{"formula": "Rh2Sb", "sg": "Pnma, orthorhombic", "xc": "r2SCAN", "atomic volume [Å^3/atom]": 16, "lab value": "volume = 15.89 Å³/atom (diffraction)"}
{"formula": "BaHo2PtO5", "sg": "Pnma", "xc": "r2SCAN", "atomic volume [Å^3/atom]": 14}
{"formula": "Cs2Hg3Sb", "sg": "Fmmm", "xc": "r2SCAN", "atomic volume [Å^3/atom]": 41}
{"formula": "Na6RhH8", "sg": "Fm-3m", "xc": "r2SCAN", "atomic volume [Å^3/atom]": 13}
{"formula": "Al4Ti", "sg": "I4/m, tetragonal", "case": "spin-restricted", "xc": "r2SCAN", "atomic volume [Å^3/atom]": 16}
{"formula": "AcZnAsO", "sg": "Cmcm", "xc": "HSE06", "atomic volume [Å^3/atom]": 19}
{"formula": "InPSc2", "sg": "P63/mmc, hexagonal", "xc": "r2SCAN", "atomic volume [Å^3/atom]": 22}
{"formula": "Mg5ZrTa2N8", "sg": "Cm", "xc": "r2SCAN", "atomic volume [Å^3/atom]": 13}
{"formula": "La4Mg", "sg": "I4/mmm, tetragonal", "xc": "r2SCAN", "atomic volume [Å^3/atom]": 36}
{"formula": "BNb2", "sg": "I4/m, tetragonal", "xc": "r2SCAN", "atomic volume [Å^3/atom]": 14}
{"formula": "dialuminum trisulfide (Al2S3)", "sg": "Cmc21, orthorhombic", "xc": "r2SCAN+rVV10", "atomic volume [Å^3/atom]": 22}
{"formula": "metacinnabar (mercury(II) sulfide)", "xc": "r2SCAN", "atomic volume [Å^3/atom]": 26, "lab value": "volume = 25.05 Å³/atom (diffraction)"}
{"formula": "KS2Sb", "sg": "C2/c, monoclinic", "xc": "r2SCAN", "atomic volume [Å^3/atom]": 30}
{"formula": "AsAuBa2", "sg": "Cmcm, orthorhombic", "xc": "r2SCAN+rVV10", "atomic volume [Å^3/atom]": 36}
{"formula": "N4Nb2Sr", "sg": "P21/m, monoclinic", "xc": "HSE06", "atomic volume [Å^3/atom]": 14}
{"formula": "Hf2CN", "sg": "Fd-3m", "xc": "r2SCAN", "atomic volume [Å^3/atom]": 12}
{"formula": "MoP2Ru", "sg": "P63/mmc, hexagonal", "xc": "r2SCAN", "atomic volume [Å^3/atom]": 14}
{"formula": "AuZn2", "sg": "Pnma", "xc": "r2SCAN", "atomic volume [Å^3/atom]": 15}
{"formula": "GeSc3Se2", "sg": "Immm, orthorhombic", "xc": "r2SCAN", "atomic volume [Å^3/atom]": 21}
{"formula": "AlRhRuZr", "sg": "P4/nmm, tetragonal", "xc": "r2SCAN", "atomic volume [Å^3/atom]": 15}
{"formula": "BiO6Sb3", "sg": "P213, cubic", "xc": "HSE06", "atomic volume [Å^3/atom]": 22}
{"formula": "CaCu15Y2", "sg": "P6/mmm, hexagonal", "xc": "r2SCAN", "atomic volume [Å^3/atom]": 15}
{"formula": "Zr7S8", "sg": "Fm-3m", "xc": "r2SCAN", "atomic volume [Å^3/atom]": 19}
{"formula": "Cu2HgSiTe4", "sg": "I-4, tetragonal", "xc": "r2SCAN", "atomic volume [Å^3/atom]": 28}
{"formula": "KMgSb", "sg": "P4/nmm", "xc": "r2SCAN+rVV10", "atomic volume [Å^3/atom]": 31, "lab value": "volume = 31.65 Å³/atom (diffraction)"}
{"formula": "TaW3", "sg": "P4/mmm, tetragonal", "xc": "PBEsol", "atomic volume [Å^3/atom]": 16}
{"formula": "In13Ni4Th3", "sg": "Pm-3n, cubic", "xc": "r2SCAN", "atomic volume [Å^3/atom]": 22}
{"formula": "RuCu7", "sg": "Fm-3m", "xc": "r2SCAN", "atomic volume [Å^3/atom]": 12}
{"formula": "BeS4Sc2", "sg": "Fd-3m, cubic", "xc": "r2SCAN", "atomic volume [Å^3/atom]": 19}
{"formula": "Ba4O10Zr3", "sg": "I4/mmm, tetragonal", "xc": "r2SCAN", "atomic volume [Å^3/atom]": 16}
{"formula": "GaGeLiO6Ti", "sg": "Cm, monoclinic", "xc": "r2SCAN", "atomic volume [Å^3/atom]": 10}
{"formula": "thionyl difluoride (SOF2)", "sg": "Pca21, orthorhombic", "xc": "HSE06+D3", "atomic volume [Å^3/atom]": 17}